Simulation summary

* monoclinic NiP2: AM05 cell parameter a 6.324 Å, cell length b 5.556 Å, unit cell dimension c 5.566 Å, lattice parameter β 119.72 deg [lab value: a = 6.374, b = 5.616, c = 5.629 Å (single crystal, 100 K, single-crystal X-ray diffraction, on the paper's own axes)]
* PrRu4P12 [Im-3]: r2SCAN+D3 shear modulus (isotropic average) 113 GPa, isotropic Young's modulus 282 GPa, orientation-averaged Poisson's ratio 0.240, elastic stiffness c11 329 GPa, elastic stiffness c12 106 GPa, elastic stiffness c13 106 GPa